DFT results

According to r2SCAN meta-GGA, the potassium lithium molybdenum oxide KLiMoO$_4$ [Cc] has a ρ$_{calc}$ of 2.89 g/cm3, a decomposition energy ΔE$_d$ (compound minus competing phases) of -5 meV/atom and a cohesion energy of 5.08 eV/atom.

According to r²SCAN+rVV10, LaOS [Cmce] has a V/N of 19.3 A^3/atom. In the lab, it shows a volume of 19.43 Å³/atom (diffraction).

At the r²SCAN+rVV10 level, MnBr3 [P-31m] shows an enthalpy of formation of -0.91 eV/atom.

According to r²SCAN+U, HeCo$_2$F$_6$ [C2] has a V/N of 12.2 A^3/atom.

According to DFT (PBE), the lithium copper hafnium sulfide Li$_3$Cu$_5$Hf$_2$S$_8$ [P$\bar{4}$2m] has an enthalpy of formation of -0.92 eV/atom.

According to DFT (PBE), the chromium nickel gallium boride Cr$_2$Ni$_3$Ga$_2$B$_2$ [Cmmm] has a ρ$_{calc}$ of 7.73 g/cm3, a decomposition energy ΔE$_d$ (compound minus competing phases) of 87 meV/atom, a cohesion energy of 4.83 eV/atom and an electronic DOS g(E$_F$) of 0.59 per eV per atom.

At the r2SCAN meta-GGA level, CaLa2Cu2O6 [I4/mmm] shows a V/N of 12.8 A^3/atom.

At the r2SCAN meta-GGA level, La2CoGe6 [Pm] shows an enthalpy of formation of -0.47 eV/atom.

According to r2SCAN meta-GGA, NiB [Cmcm] has an enthalpy of formation of -0.24 eV/atom. In the lab, it shows a formation enthalpy of -46.4 kJ/mol, or -0.24 eV/atom (orthorhombic, 298 K).

At the r2SCAN meta-GGA level, the potassium cobalt oxide KCo$_4$O$_8$ [I4/m] shows a signed spin polarisation of the current (majority +, minority −) of 0.0 %.

According to r²SCAN+D4, PNH$_2$F$_2$ [P2$_1$/c] has a net magnetization of 0.00 Bohr magnetons per atom.

At the r2SCAN meta-GGA level, the manganese nickel arsenide Mn$_6$Ni$_{16}$As$_7$ [Fm$\bar{3}$m] shows an enthalpy of formation of -0.30 eV/atom.

At the r2SCAN meta-GGA level, the titanium sulfide Ti$_2$S$_3$ [Cmc2$_1$] shows a ρ$_{calc}$ of 3.63 g/cm3, a decomposition energy ΔE$_d$ (compound minus competing phases) of -15 meV/atom, a cohesion energy of 5.29 eV/atom and an electronic DOS g(E$_F$) of 0.47 per eV per atom. Experimentally, Ti2S3 (hexagonal) has a density of 3.71 g/cm³ (theoretical density).

According to HSE06 hybrid DFT, the lithium yttrium zinc arsenide LiYZnAs$_2$ [P3m1] has a computed E$_g$ (direct) of 1.66 eV.

According to r2SCAN meta-GGA, the potassium lithium iron sulfide K$_2$Li$_3$FeS$_4$ [C222] has a ρ$_{calc}$ of 2.25 g/cm3, a decomposition energy ΔE$_d$ (compound minus competing phases) of -16 meV/atom and a cohesion energy of 3.62 eV/atom.

At the DFT (PBE) level, ZrSiH [Cmcm] shows an enthalpy of formation of -0.52 eV/atom.